{"compound": "2H-silver gallium oxide", "space_group": "P6_3/mmc", "system": "-3.6% biaxial (0001) strain at constant perpendicular cell length", "observed": "unstrained AgGaO2 (3-layer polytype, R-3m): highest zone-centre phonon = 674 cm⁻¹ (powder, Raman)", "method": "DFT (PBE)", "remark": "without LO-TO splitting", "highest-frequency Γ mode without LO–TO splitting [cm^-1]": 696}
{"compound": "hafnium monosilicide", "space_group": "Cmmm", "observed": "HfSi (Pnma): volume = 16.97 Å³/atom (diffraction)", "method": "DFT-LDA", "cell volume per atom [A^3/atom]": 16.6}